Crystal, Space group, System, measured, Functional, Remark, Result
MgCdAsCl, P-6m2, -, -, PW91, -, G_H 15.79 GPa; polycrystalline Young's modulus (Hill) 42.31 GPa; elastic constant C11 61.05 GPa; elastic constant C12 44.79 GPa; elastic constant C13 19.92 GPa; elastic constant C33 106.5 GPa
Co2 Cu1 Nb1, "P4/mmm, no. 123", -, -, SevenNet-0 (machine-learned potential), doubtful: it relaxed to a cell whose proportions differ from the given one's by over 8%, G_H 41.27 GPa; polycrystalline Young's modulus (Hill) 115.5 GPa; elastic constant C11 214.3 GPa; elastic constant C12 177.4 GPa; elastic constant C13 161.3 GPa; elastic constant C33 293.4 GPa
Al6 Eu1 La1 Ru4, "P6/mmm, no. 191", -, -, MACE-MPA-0 (machine-learned potential), -, G_H 41.31 GPa; polycrystalline Young's modulus (Hill) 110.3 GPa; elastic constant C11 139.6 GPa; elastic constant C12 79.12 GPa; elastic constant C13 102.4 GPa; elastic constant C33 176.1 GPa
Ba2 In1 O6 Os1, "Fm-3m, no. 225", -, -, r2SCAN, not the ground state, G_H 86.57 GPa; polycrystalline Young's modulus (Hill) 220.3 GPa; elastic constant C11 285.9 GPa; elastic constant C12 98.78 GPa; elastic constant C44 82.21 GPa; maximum spin magnetic moment on a single atom 1.375 Bohr magnetons
Ag2 Co9 Cu1, "Pm, no. 6", -, -, EAM (force field), -, G_H 45.23 GPa; polycrystalline Young's modulus (Hill) 123.5 GPa
In2SeS, R3m, -, -, optB88-vdW, -, G_H 15.85 GPa; polycrystalline Young's modulus (Hill) 40.38 GPa; elastic constant C11 65.17 GPa; elastic constant C12 21.77 GPa; elastic constant C13 16.01 GPa
I1 La1 S4 Ti2, "P4/mmm, no. 123", -, -, SevenNet-l3i5 (machine-learned potential), -, G_H 21.77 GPa; polycrystalline Young's modulus (Hill) 57.83 GPa; elastic constant C11 138.0 GPa; elastic constant C12 60.03 GPa; elastic constant C13 23.14 GPa; elastic constant C33 65.99 GPa
Ag2 Ca1 I1 N1, "P4/mmm, no. 123", -, -, PET-MAD-S 1.6 (machine-learned potential), -, G_H 24.88 GPa; polycrystalline Young's modulus (Hill) 65.85 GPa; elastic constant C11 90.78 GPa; elastic constant C12 64.75 GPa; elastic constant C13 38.58 GPa; elastic constant C33 96.33 GPa
Hf2 Si8 Ti1 W1, "C222, no. 21", -, -, PET-OMAD-S (machine-learned potential), -, G_H 108.0 GPa; polycrystalline Young's modulus (Hill) 262.1 GPa
Co3 Mn1, "Cmmm, no. 65", -, -, MEAM (force field), -, "G_H 52.04 GPa; polycrystalline Young's modulus (Hill) 142.8 GPa; Poisson's ratio (Hill) 0.372; longitudinal wave speed c_L in a polycrystal 5.459 km s⁻¹; speed of sound (shear waves, polycrystal) 2.467 km s⁻¹; Debye temperature from elastic constants 369.6 K"
Sn, "Pm-3m, no. 221", -, "Sn (I41/amd): Young's modulus 44.3 GPa (tensile), Poisson's ratio 0.34 (298 K); Sn (β-Sn (white), I41/amd): shear modulus 19.9 GPa", PET-OMat-S (machine-learned potential), -, G_H 15.06 GPa; polycrystalline Young's modulus (Hill) 40.78 GPa; elastic constant C11 120.2 GPa; elastic constant C12 9.82 GPa; elastic constant C44 3.67 GPa; Poisson's ratio (Hill) 0.354
Ge1 Ni1 Ti1, "F-43m, no. 216", at the lattice parameters of TiNiSn, -, MACE-MPA-0+D3(BJ) (machine-learned potential), -, G_H 48.44 GPa; polycrystalline Young's modulus (Hill) 119.8 GPa; elastic constant C11 119.3 GPa; elastic constant C12 54.24 GPa; elastic constant C44 63.28 GPa; Poisson's ratio (Hill) 0.237
Ag1 S2 Sb1, "R3m, no. 160", -, -, PET-OMat-S (machine-learned potential), -, G_H 9.98 GPa; polycrystalline Young's modulus (Hill) 28.21 GPa; elastic constant C11 70.50 GPa; elastic constant C12 33.74 GPa; elastic constant C13 46.50 GPa; elastic constant C33 118.8 GPa
In1 N3 Sc1 Y1, "P3m1, no. 156", -, -, PET-MAD-S 1.6 (machine-learned potential), -, G_H 106.0 GPa; polycrystalline Young's modulus (Hill) 264.1 GPa; elastic constant C11 339.5 GPa; elastic constant C12 98.84 GPa; elastic constant C13 83.04 GPa; elastic constant C33 351.9 GPa
ω-Ti, -, -, "shear modulus 60 GPa (polycrystal, resonant ultrasound), Young's modulus 152 GPa (polycrystal, resonant ultrasound), C11 178.9 GPa (300 K, measured polycrystal stiffness), C12 90.2 GPa (300 K, measured polycrystal stiffness), C13 60.8 GPa (300 K, measured polycrystal stiffness), C33 228.4 GPa (300 K, measured polycrystal stiffness)", EAM (force field), -, G_H 32.28 GPa; polycrystalline Young's modulus (Hill) 87.99 GPa; elastic constant C11 178.7 GPa; elastic constant C12 100.5 GPa; elastic constant C13 47.25 GPa; elastic constant C33 214.7 GPa
Ca2ScTaO6, Pmm2, -, -, PBE, -, "G_H 48.22 GPa; polycrystalline Young's modulus (Hill) 125.6 GPa; Poisson's ratio (Hill) 0.302; longitudinal wave speed c_L in a polycrystal 5.872 km s⁻¹; speed of sound (shear waves, polycrystal) 3.128 km s⁻¹"
BaSrZrTiO6, P4/n, -, -, rigid-ion Morse (force field), doubtful, G_H 89.49 GPa; polycrystalline Young's modulus (Hill) 228.6 GPa; maximum zone-centre vibrational frequency of the computational cell 896.8 1/cm; total energy with respect to the I-4-ordered phase -3.456 meV/atom; Poisson's ratio (Hill) 0.277; longitudinal wave speed c_L in a polycrystal 7.141 km s⁻¹
TiCoNi2Al2, Amm2, -, -, EAM (force field), doubtful: it relaxed to a cell whose proportions differ from the given one's by over 8%, "G_H 35.49 GPa; polycrystalline Young's modulus (Hill) 93.45 GPa; Poisson's ratio (Hill) 0.316; longitudinal wave speed c_L in a polycrystal 4.894 km s⁻¹; speed of sound (shear waves, polycrystal) 2.536 km s⁻¹; Debye temperature from elastic constants 351.1 K"
Cu1 Sn1, "P63/mmc, no. 194", at the lattice parameters of AuSn, -, PET-OMat-S (machine-learned potential), -, G_H 16.70 GPa; polycrystalline Young's modulus (Hill) 43.34 GPa; elastic constant C11 57.84 GPa; elastic constant C12 22.70 GPa; elastic constant C13 24.51 GPa; elastic constant C33 62.19 GPa
Li1 Nd1 O1 S1, "P4/nmm, no. 129", -, -, MACE-MPA-0 (machine-learned potential), -, G_H 43.14 GPa; polycrystalline Young's modulus (Hill) 109.0 GPa; elastic constant C11 165.8 GPa; elastic constant C12 40.28 GPa; elastic constant C13 44.88 GPa; elastic constant C33 108.7 GPa
TaW3Si8, Immm, -, -, PET-OMat-S (machine-learned potential), -, "G_H 151.6 GPa; polycrystalline Young's modulus (Hill) 364.8 GPa; Poisson's ratio (Hill) 0.204; longitudinal wave speed c_L in a polycrystal 6.547 km s⁻¹; speed of sound (shear waves, polycrystal) 3.994 km s⁻¹; Debye temperature from elastic constants 545.7 K"
SiSn, P-3m1, -, -, GFN1-xTB (tight binding), -, G_H 15.59 GPa; polycrystalline Young's modulus (Hill) 42.78 GPa; elastic constant C11 73.05 GPa; elastic constant C12 40.78 GPa; elastic constant C13 42.13 GPa; elastic constant C33 118.6 GPa
As1 Cd2 Cl1, "P3m1, no. 156", -, -, PBEsol, -, G_H 6.44 GPa; polycrystalline Young's modulus (Hill) 18.02 GPa; elastic constant C11 63.01 GPa; elastic constant C12 54.69 GPa; elastic constant C13 18.94 GPa; elastic constant C33 23.02 GPa
cristobalite-type BPO4, I-4, -, -, PBE+D3(BJ), -, G_H 65.11 GPa; polycrystalline Young's modulus (Hill) 147.9 GPa; elastic constant C11 154.5 GPa; elastic constant C12 -27.79 GPa; elastic constant C13 55.70 GPa